Calculated properties

Q: What does PET-OMat-S (machine-learned potential) give for B1 hafnium(IV) carbide (+0.5% biaxial strain in the (110) plane)?
A: The strain energy is 0.937 meV/atom and the mean in-plane stress (negative in compression) is 2.420 GPa.

Task: estimate the r2SCAN meta-GGA result for AgCuRu in P3m1, no. 156 (remark: without LO-TO splitting).
Answer: highest phonon wavenumber at q = 0 (without LO–TO splitting) 228 cm⁻¹

Experiment gives unstrained BeO (wurtzite, P63mc) a band gap of 10.6 eV.
Q: What does HSE06@PBE give for wurtzite beryllium monoxide (-0.5% biaxial strain in the (0001) plane)?
A: The calculated min. direct gap is 9.630 eV.

Q: What does GGA-PBEsol give for GaBPSb in P3m1, no. 156 (at 6 GPa)?
A: The mean atomic volume is 17.9 Å3/atom.